First-principles data

1. (110)-oriented HfSn2O6 surface [P4_2/mnm]: r²SCAN valence band maximum below the vacuum level 7.73 eV
2. ceria (CeO2) [Fm-3m], (111) surface: r²SCAN valence band maximum below the vacuum level 6.57 eV; vs experiment: CeO2 (Fm-3m): ionisation energy = 7.55 eV (film, (111) face, photoelectron spectroscopy)
3. (10-11)-oriented BaMg2P2 surface [P-3m1]: r²SCAN valence band maximum below the vacuum level 3.75 eV
4. (010)-oriented In3AlN4 surface [Cm]: r²SCAN valence band maximum below the vacuum level 5.50 eV
5. (111)-oriented double perovskite Na2LiAlH6 surface: r²SCAN valence band maximum below the vacuum level 3.98 eV
6. strontium pyrotantalate (Sr2Ta2O7) [Cmcm], (010) surface plane: r²SCAN valence band maximum below the vacuum level 6.73 eV
7. (20-1)-oriented Bi14O16(SO2)(SO4)4 surface [C2]: r2SCAN+rVV10 valence band maximum below the vacuum level 5.50 eV
8. (121)-oriented orthorhombic thulium cobaltite surface, non-spin-polarized: r2SCAN+U (remark: 4f levels left out) valence band maximum below the vacuum level 6.21 eV
9. (001)-oriented Zn2Sn2Sb3N surface [C2]: r²SCAN valence band maximum below the vacuum level 4.56 eV
10. (100)-oriented PtSbS surface [P2_13]: r²SCAN valence band maximum below the vacuum level 5.02 eV
11. (201)-oriented Na2MgBr4 surface [Cmmm]: r²SCAN valence band maximum below the vacuum level 6.90 eV
12. (10-11)-oriented LiBaP surface [P6_3/mmc]: r²SCAN valence band maximum below the vacuum level 2.58 eV